formula, symmetry, case, method, result, experiment
CsCl-type iron rhodium, -, -, r²SCAN, D(E) averaged from about 0.4 eV below to about 0.4 eV above EF 0.646 states/eV per atom; spin polarization P close to the Fermi level -76.40 %; largest on-site spin moment 3.346 Bohr magnetons, "ordered moment = 3 μB (CsCl structure, for Fe, neutron scattering)"
TaNbN2, Imm2, "neutral Nb vacancy, 32-atom cell", r²SCAN, D(E) averaged from about 0.4 eV below to about 0.4 eV above EF 0.188 states/eV per atom, -
NiSi2, R-3m, "Sb substituting for Si, under -2% of biaxial strain in the (111) plane, 25% Sb", GGA-PBEsol, D(E) averaged from about 0.4 eV below to about 0.4 eV above EF 0.378 states/eV per atom, -
TiTaAl4, Amm2, -, RPBE, D(E) averaged from about 0.4 eV below to about 0.4 eV above EF 0.438 states/eV per atom, -